crystal & symmetry & system & theory & remark & result & measured \\
\hline
Al2Se3 & R3 & neutral Se vacancy (site 3 of 4), 40-atom cell & PBE+D3 & doubtful & calculated widest gap near the Fermi level 0.768 eV & undoped Al2Se3 (defect wurtzite, P63mc): band gap = 3.1 eV (300 K) \\
hexagonal perovskite CsMgCl₃ & - & V_Cs×, 30-atom cell & DFT (PBE) & doubtful: the moment doesn't fit the electron count, so bands are partly filled on this k-mesh & calculated widest gap near the Fermi level 5.210 eV; calculated gap between filled and empty levels 0.000 eV & undoped CsMgCl3 (P63/mmc): band gap = 8.5 eV \\
cubic SrTiO₃ & Pm3̄m, #221 & Ti_Sr×, 40-atom cell & rSCAN & - & calculated widest gap near the Fermi level 2.035 eV; calculated gap between filled and empty levels 0.074 eV & undoped SrTiO3 (perovskite, Pm-3m): band gap = 3.3 eV \\
α-GaF₃ & - & Cd_Ga, 1 in 8 & DFT (PBE) & - & calculated widest gap near the Fermi level 4.009 eV; calculated gap between filled and empty levels 0.000 eV & undoped GaF3 (R-3c): band gap = 9.8 eV \\
tetragonal SnSi₁₁ & P4̄m2, #115 & - & GFN1-xTB (tight binding) & - & calculated widest gap near the Fermi level 0.263 eV; calculated gap between filled and empty levels 0.263 eV & - \\
InFe3O6 & R3 & - & HSEsol & - & calculated widest gap near the Fermi level 3.199 eV; calculated gap between filled and empty levels 3.199 eV; largest spin moment on one atom 4.166 μB & - \\
rhombohedral BiSbTe₃ & R3m, #160 & - & HSEsol & - & calculated widest gap near the Fermi level 0.403 eV; calculated gap between filled and empty levels 0.403 eV & - \\
trigonal MgCd₄ZnS₆ & P3m1, #156 & Hg_Cd (site 3 of 4), 1 in 16 & HSE06@PBE & - & calculated widest gap near the Fermi level 2.340 eV; calculated gap between filled and empty levels 2.340 eV & - \\
Pt3ZnO6 & Cmmm & neutral O vacancy (4-fold site), 30-atom cell & r2SCAN meta-GGA & - & calculated widest gap near the Fermi level 0.327 eV; calculated gap between filled and empty levels 0.000 eV & - \\
MgZnW2O8 & P2 & N substituting for O (site 3 of 4), 1 in 16 & HSE06@PBE & - & calculated widest gap near the Fermi level 2.367 eV; calculated gap between filled and empty levels 1.868 eV; net spin moment of the cell 1 μB; largest spin moment on one atom 0.243 μB & - \\
rhombohedral Cs₃RbBr₂I₂ & R3̄m, #166 & V_Br×, 32-atom cell & PBE0 & - & calculated widest gap near the Fermi level 3.901 eV; calculated gap between filled and empty levels 1.105 eV; net spin moment of the cell 1 μB; largest spin moment on one atom 0.018 μB & - \\
trirutile MgSb₂O₆ & - & N_O (site 1 of 2), 1 in 24 & HSE06 hybrid DFT & - & calculated widest gap near the Fermi level 3.233 eV; calculated gap between filled and empty levels 3.233 eV; net spin moment of the cell 1 μB; largest spin moment on one atom 0.705 μB & undoped MgSb2O6 (P42/mnm): band gap = 4.05 eV (powder, UV-vis diffuse reflectance) \\
LiGaS2 & Pna21 & neutral Li-on-S antisite (site 1 of 2), 32-atom cell & HSE06@PBE & - & calculated widest gap near the Fermi level 1.596 eV; calculated gap between filled and empty levels 0.702 eV; net spin moment of the cell 1 μB; largest spin moment on one atom 0.145 μB & undoped LiGaS2 (Pna21): band gap = 4.15 eV \\
rhombohedral Ca₁₆SCl₃₁ & R3m, #160 & - & HSE06+D3(BJ) & - & calculated widest gap near the Fermi level 4.614 eV; calculated gap between filled and empty levels 1.716 eV; largest spin moment on one atom 0.494 μB & - \\
trigonal Mg₂Hg₂Se₃Te & P3m1, #156 & - & PBEsol0 & - & calculated widest gap near the Fermi level 1.305 eV; calculated gap between filled and empty levels 1.305 eV & - \\
diamond (C) & - & Si_C, 1 in 54 & DFT-LDA & - & calculated widest gap near the Fermi level 3.778 eV; calculated gap between filled and empty levels 3.778 eV & undoped C (diamond, Fd-3m): band gap = 5.4 eV (298 K) \\